r²SCAN run on ScTiAl6 [P-6m2] finished: average DOS within approximately ±0.2 eV of the Fermi level = 0.401 states/eV per atom
r²SCAN run on AgPt₃ [Pmmm] finished: total EPC strength λ = 0.436, electron mean free path λ (300 K) = 6.271 nm
SG4 run on PdPbF₆ [R3̄] finished: computed direct gap Eg,dir = 1.871 eV
SCAN run on NbNi₂Mg [P4/mmm] finished: mean atomic volume = 14.7 Å^3/atom
r²SCAN run on CsZnBiF₆ [P312], (101̄0)-plane biaxial strain: -1.5% finished: lowest zone-centre optic mode frequency (negative when imaginary) = -59.82 cm⁻¹, mean high-frequency relative permittivity = 2.226, mean long-wavelength refractive index = 1.492
LDA run on Ga₃BP₄ [R3m] finished: computed band gap = 0.82 eV
r2SCAN+SOC run on B₅P₂AsSb₂ [R3m] finished: computed band gap = 0.44 eV
r²SCAN run on A15 Ta3Au [Pm-3n] finished: lattice parameter along the a axis = 5.214 Å, ρ = 17.34 g/cc, mean distance to the closest neighbouring atom = 2.684 Å; vs measured: a = 5.224 Å (A15)
PET-OMAD-S (machine-learned potential) run on Cu2HgSiS2Se2 [Fmm2] finished: mean atomic volume = 20.3 Å^3/atom
GGA-PBEsol run on SrCa₃S₄ [P4/mmm] (remark: doubtful) finished: electron effective mass = 0.40 mₑ
GGA-PBEsol run on B₅P₃BiSb [R3m] finished: average DOS within approximately ±0.2 eV of the Fermi level = 0.086 states/eV per atom
LAK run on Rh₇Sn [Fm3̄m] (remark: doubtful) finished: average DOS within approximately ±0.2 eV of the Fermi level = 1.037 states/eV per atom
HSE run on V₃Mo [Fm3̄m] finished: average DOS within approximately ±0.2 eV of the Fermi level = 1.056 states/eV per atom, mean magnitude of the group velocity on the Fermi surface = 5.877 10⁵ m/s
r²SCAN run on Ag₂Al₂STeSe₂ [C2] finished: mean atomic volume = 25.1 Å^3/atom
GFN1-xTB (tight binding) run on Pb3GeSe4 [R-3m] finished: elastic stiffness constant C44 = 96.80 GPa, Poisson's ratio (Voigt–Reuss–Hill average) = 0.304, polycrystalline longitudinal sound velocity = 4.251 km/s, polycrystalline shear wave velocity = 2.258 km/s, Debye temperature ΘD from the average sound velocity = 259.6 K
mBEEF run on MgTe [R3m], (0001)-plane biaxial strain: -1% finished: computed band gap = 3.45 eV; vs measured: unstrained MgTe (F-43m): band gap 3.5 eV (quoted in the Experimental column of Table 1)
GGA-PBEsol run on HfTi₂SiC₄ [P3m1] finished: computed direct gap Eg,dir = 0.810 eV
r2SCAN+D3(BJ) run on 1T-NbTe2 [P-3m1], -1% uniaxial strain along [1-100] (remark: without LO-TO splitting) finished: highest optical phonon frequency at Γ = 266 cm⁻¹; vs measured: unstrained NbTe2 (monoclinic distorted 1T, C2/m): highest zone-centre phonon 254.1 cm⁻¹ (Raman spectroscopy)
HSE run on Rh7In [Fm-3m] finished: lowest zone-centre optic mode frequency (negative when imaginary) = 100.8 cm⁻¹
GGA-PBEsol run on CsScC₂S₆ [R3̄] finished: Debye temperature ΘD from the average sound velocity = 208.2 K
HSE06+BSE run on LiK₂BiCl₆ [R3] finished: binding energy of the lowest zero-momentum exciton = 1.244 eV, first bright exciton energy EX = 3.651 eV, real part of the complex refractive index at 589 nm with excitonic effects = 1.992
MS-PBEl run on ZrNi₂As₂ [I4/mmm] (remark: doubtful: it includes the strain energy of another functional's geometry) finished: ΔEf = -0.59 eV atom⁻¹
GGA-PBEsol run on LaSbO4 [Cmmm] finished: polycrystalline shear wave velocity = 2.995 km/s, Debye temperature ΘD from the average sound velocity = 407.4 K
GGA-PBEsol run on In₃Ga₂Al₂N₇ [I4̄m2] finished: harmonic mean of the directional hole effective masses = 0.339 mₑ, G_VRH = 78.32 GPa, Young's modulus (Voigt–Reuss–Hill average) = 203.1 GPa, elastic stiffness constant C11 = 300.4 GPa, elastic stiffness constant C12 = 62.70 GPa